First-principles data

LDA gives ordered PbCuCrTe₀.₅S₂.₅ in Pm, no. 6 a maximum site-projected spin moment of 2.752 μ_B.

r2SCAN+rVV10 gives Cs₂InCrBr₆ in Fm3̄m, no. 225 (remark: not the ground state) a maximum site-projected spin moment of 3.088 μ_B.

HISS gives CrBiSe₂ in R3̄m, no. 166 (lattice fixed to that of CrBiS₂) a maximum site-projected spin moment of 3.007 μ_B.

r2SCAN predicts that La2MnZnAs2S2 in P-4m2 (-0.5% biaxial strain in the (100) plane) has a maximum site-projected spin moment of 4.029 μ_B.

HSE06 predicts that CsLiFeS₂ in Cmme, no. 67 (parallel (FM) spin order) has a maximum site-projected spin moment of 3.446 μ_B.

r2SCAN+rVV10 gives NaCrHfTe₄ in Cm, no. 8 (antiferromagnetic order between adjacent (110) planes) a maximum site-projected spin moment of 3.259 μ_B.

r2SCAN predicts that K₂V₆O₁₃ in C2/m, no. 12 has a maximum site-projected spin moment of 1.220 μ_B.

HSE06 gives LiSc₂RuO₆ in C2/m, no. 12 a maximum site-projected spin moment of 2.157 μ_B.

r2SCAN gives ordered Hf₀.₇₅Zr₀.₂₅Cu in P4/mmm, no. 123 (remark: doubtful) a maximum site-projected spin moment of 0.547 μ_B.

rVV10 gives C₁₀H₁₄FeN₄O₁₂ in P1̄, no. 2 (P = 4 GPa) a maximum site-projected spin moment of 3.525 μ_B.

r2SCAN predicts that Sr₃Fe₃Si₂NbO₁₄ in P321, no. 150 (uud state) (remark: doubtful: differences from other cells or methods may come from unequal k-meshes, smearings or other settings) has a maximum site-projected spin moment of 3.719 μ_B. Measurements on Sr3Fe3Si2NbO14 (P321) find an ordered moment of 3.87 μB (for Fe, 1.8 K, neutron powder diffraction).

HSE06 gives CuMnZrS₄ in Imma, no. 74 a maximum site-projected spin moment of 4.169 μ_B.

PBEsol gives Ba2ScFeO6 in P4/mmm (spins up-up-down) a maximum site-projected spin moment of 2.447 μ_B, a near-Fermi-level density of states (DOS, window half-width ≈ 0.4 eV) of 0.428 states/eV per atom and a spin polarization ratio near the Fermi energy of -2.50 %.

HISS gives C₄H₁₂I₂CuN₂₀ in P4nc, no. 104 a maximum site-projected spin moment of 0.773 μ_B.

HSE06 gives Tl2CoSnTe4 in I-42m a maximum site-projected spin moment of 2.513 μ_B.

HISS gives Mn₂CoS₂O₄ in Cm, no. 8 (uniaxial strain ∥ [010]: -0.8%) a maximum site-projected spin moment of 2.956 μ_B.